First-principles data

At the BEEF-vdW level, NbMo4Si (space group Amm2) shows a mean density of states in a window of roughly ±0.2 eV centred on E_F of 0.855 states/eV per atom.

When unstrained Sr3V2O8 (rhombohedral, R-3m) is measured, the optical gap is 3.85 eV (fundamental absorption boundary, optical absorption). At the r2SCAN+SOC level, Sr3V2O8 (space group R-3m) (+3% biaxial strain in the (10-10) plane) shows a theoretical smallest valence-to-conduction band gap at the same k-point of 4.197 eV.

At the PBEsol level, Ga3CuAs2Se2 (space group P-4m2, tetragonal) shows a volume of 22.1 Å3/atom.

At the optB88-vdW level, B3As2Sb (space group Imm2) (+3% uniaxial strain along [010], other dimensions held) shows a theoretical E_g of 0.86 eV.

According to HSE06+BSE, double perovskite Ba2MgWO6 (space group Fm-3m) has a binding energy of the lowest zero-momentum exciton of 0.984 eV and an index of refraction n at a wavelength of 589 nm accounting for electron-hole attraction of 2.223.

At the r2SCAN level, dimanganese boride (space group I4/mcm, tetragonal) (constrained to the Co2B lattice) shows a lowest zone-centre optic mode frequency (negative when imaginary) of 170.7 cm⁻¹.

According to r2SCAN, ordered Sc0.2Ga0.6In0.2N (space group Imm2, orthorhombic) has an electron band mass of 0.46 m₀.

According to PBEsol, AlW2Ti3 (space group P4/mmm, tetragonal) has a c33 of 229.9 GPa, a c44 of 63.07 GPa, a polarization-averaged intraband plasma energy of 5.148 eV, a bare in-plane plasma frequency ω_p,ab of 6.034 eV, a ħω_p,c of 2.586 eV and an orientationally averaged ρλ figure of merit of 7.963 10⁻¹⁶ Ω m².

At the PET-MAD-S 1.6+D3(BJ) (machine-learned potential) level, IrRbS2 (space group R-3m, rhombohedral) shows a polycrystalline shear modulus in the Voigt-Reuss-Hill approximation of 43.97 GPa, an E_Hill of 111.4 GPa, a c11 of 171.9 GPa, a c12 of 53.40 GPa, a c13 of 49.39 GPa and a c33 of 96.72 GPa.

According to r2SCAN+SOC, Al2Y2Se (space group R-3m, rhombohedral) has a volume of 23.2 Å3/atom.

At the CHGNet 0.3.0 (machine-learned potential) level, Fe5NiGa2 (space group I4/mmm) (-3% biaxial strain in the (100) plane) shows a volume of 11.5 Å3/atom.

Experimentally, unstrained Sb2Se2Te (R3m) has a volume of 28.79 Å³/atom (diffraction). According to HSE06+D3(BJ), Sb2Se2Te (space group R3m, rhombohedral) (-2.4% axial strain in the [1-100] direction) has a volume of 26.6 Å3/atom.

According to LDA, In3Se2S2 (space group C2/m) (-1.5% biaxial strain in the (001) plane) has a volume of 22.5 Å3/atom.

At the PET-MAD-S 1.6 (machine-learned potential) level, ordered Cd2NBr0.5I0.5 (space group R-3m, rhombohedral) shows a formation energy of -0.03 eV per atom.

According to r2SCAN+D4, AgBrCl (space group P21/m) (remark: doubtful: it includes the strain energy of another functional's geometry) has a formation energy of -0.51 eV per atom.

According to HSE06, NiTa2 (space group I4/mmm, tetragonal) has a lowest zone-centre optic mode frequency (negative when imaginary) of 97.59 cm⁻¹.

At the PBEsol level, Y4CSeS2 (space group P2/m) shows a Θ_D (elastic) of 427.9 K.

At the HSE06 level, Al3Ga2InAs6 (space group P3m1, trigonal) (remark: doubtful: the cell isn't fully relaxed) shows a volume of 23.7 Å3/atom.

At the MACE-MPA-0 (machine-learned potential) level, TaRuNiCu (space group I-4m2) shows a c44 of 118.5 GPa, a Hill-averaged Poisson ratio of 0.339, a longitudinal wave speed c_L in a polycrystal of 5.347 km s⁻¹, a polycrystalline shear wave velocity of 2.641 km s⁻¹ and a Θ_D (elastic) of 369.0 K.

According to SevenNet-l3i5 (machine-learned potential), AgMn3Ca2Ge4 (space group C222, orthorhombic) has a polycrystalline shear wave velocity of 2.232 km s⁻¹ and a Θ_D (elastic) of 279.5 K.

At the PBEsol level, Cu2AgFrTeSe (space group C2/m, monoclinic) (superlattice with 2/2 periodicity) shows a formation energy of -0.28 eV per atom.

At the HSE06 level, Li2KP (space group Fm-3m, cubic) shows a theoretical smallest valence-to-conduction band gap at the same k-point of 2.911 eV and a reciprocal of the direction-averaged inverse hole effective mass of 0.348 m₀.

At the r2SCAN level, AgZnAsO4 (space group Cmcm, orthorhombic) (remark: doubtful) shows a reciprocal of the direction-averaged inverse hole effective mass of 3.177 m₀.

At the AM05 level, TlNa2PSe4 (space group I-42m, tetragonal) (at 2 GPa) shows a theoretical E_g of 1.87 eV.